DFT results

rhombohedral cesium germanium bromide by GGA-PBEsol -> calculated band-gap energy 0.5 eV
NbTiGeSi3 (C2) by GGA-PBEsol -> formation energy -0.6 eV/atom
Cd3MgSTe3 (R3m) by GGA-PBEsol -> average volume per atom 31 Å3/atom
Cl (Cmce), at 2 GPa by r²SCAN+D3(BJ) (remark: without LO-TO splitting) -> maximum zone-center phonon frequency (no LO-TO splitting) 492 1/cm [observed: Cl (Cmce) at ambient pressure: highest zone-centre phonon = 539 cm⁻¹ (Raman spectroscopy)]
Fe2As2O7 (C2/m) by r²SCAN (remark: doubtful: it relaxed to a cell whose proportions differ from the given one's by over 8%) -> lowest zone-centre optic mode frequency (negative when imaginary) -57.51 1/cm
CsCl-type PdCu by rMS-RPBEl -> formation energy -0.1 eV/atom [observed: formation enthalpy = -25.3 kJ/mol, or -0.131 eV/atom]
Ba6NaCd2In3 (Immm), +1% biaxial strain in the (010) plane by r²SCAN (remark: without LO-TO splitting) -> maximum zone-center phonon frequency (no LO-TO splitting) 121 1/cm
AlTlBiAsTe4 (P2/m) by PET-OMat-S (machine-learned potential) -> frequency of the highest optical mode at Γ in the computed cell 140.7 1/cm
cubic Sr2Si (Fm-3m) by r²SCAN -> formation energy -0.5 eV/atom [observed: Sr2Si (Pnma): formation enthalpy = -119.1 kJ/mol (powder, 298 K, Knudsen effusion mass spectrometry and weight loss)]
CuPdAg4 (C2/m) by HISS -> calculated band-gap energy 0.0 eV
CsRbK2Cd4As4 (C2/m) by GGA-PBEsol -> average volume per atom 31 Å3/atom
HfIrPtAu (Pmmm) by GGA-PBEsol -> lowest zone-centre optic mode frequency (negative when imaginary) 107.3 1/cm
Cs2CdTe2 (Ibam) by r²SCAN -> formation energy -1.1 eV/atom
SrCaS2 (R-3m), +2% (10-10) biaxial strain by HSE -> calculated band-gap energy 3.4 eV
AgPbP (R3m) by GGA-PBEsol -> lowest zone-centre optic mode frequency (negative when imaginary) 43.68 1/cm
PdNi2Al (P4/mmm), at 2.5 GPa by revTPSS -> magnetic moment 0.2 μB per atom
SbGaSe2Te (Cm) by LDA -> density of states within about 0.2 eV of the Fermi energy 0.074 states/eV per atom
In4S4TeSe (Imm2), +3% shear strain between [010] and [001] by rMS-RPBEl -> strain energy per atom 1.323 meV atom⁻¹, shear component of the stress tensor 0.379 GPa
Ta2NbMo3 (R-3m) by PET-OMAD-S (machine-learned potential) -> formation energy 0.0 eV/atom
Li3Co4Ni2Ge3 (Imm2) by r²SCAN -> formation energy -0.2 eV/atom
Zn5SSe4 (R3m), -2.4% biaxial strain in the (11-20) plane by DD-RSH-CAM -> calculated band-gap energy 3.0 eV [observed: ZnS0.2Se0.8 (P63mc): band gap = 2.84 eV (nanostructure, UV-vis absorption edge)]
ZrOSe (P4/nmm), on the lattice of ZrOS by HSE -> calculated minimum direct energy gap 1.012 eV
Hf4C3N (Cmmm) by GGA-PBEsol -> formation energy -1.3 eV/atom
ZrNb2AlC2 (P6_3/mmc) by BEEF-vdW -> density of states within about 0.4 eV of the Fermi energy 0.314 states/eV per atom
CsRbCd2P2 (P4mm), -1.6% (001) biaxial strain by HSE -> lowest zone-centre optic mode frequency (negative when imaginary) 59.88 1/cm
K3Au2Br (P4/mmm) by MACE-MPA-0 (machine-learned potential) -> lowest zone-centre optic mode frequency (negative when imaginary) 29.86 1/cm
Sc2RhPd (P4/mmm) by LDA -> density of states within about 0.2 eV of the Fermi energy 0.557 states/eV per atom, average Fermi velocity 5.034 10⁵ m/s
MgCo5 (P-62m), on the lattice of MgRh5 by LDA -> density of states within about 0.2 eV of the Fermi energy 1.580 states/eV per atom, degree of spin polarisation around EF -77.34 %
BaAuZn2 (R-3m), fixed BaPdZn2 cell by GGA-PBEsol -> lowest zone-centre optic mode frequency (negative when imaginary) 38.95 1/cm
Zn2Sn2SeTe3 (R3m) by GGA-PBEsol -> density ρ 6.785 g/cm³, nearest-neighbor distance averaged over all atoms 2.899 Å, a 4.147 Å, lattice parameter c 40.92 Å, average of the 6 shortest interatomic distances from the Zn site 2.834 Å
TaTi4C5 (I4/m) by GGA-PBEsol -> density of states within about 0.2 eV of the Fermi energy 0.225 states/eV per atom, GH 209.9 GPa, modulus of elasticity (Hill average) 505.3 GPa, stiffness matrix element C11 582.5 GPa, stiffness matrix element C12 142.0 GPa, stiffness matrix element C13 127.0 GPa
AgCuAl2Se4 (I-42m) by PET-OMat-S+D3(BJ) (machine-learned potential) (remark: without LO-TO splitting) -> maximum zone-center phonon frequency (no LO-TO splitting) 386 1/cm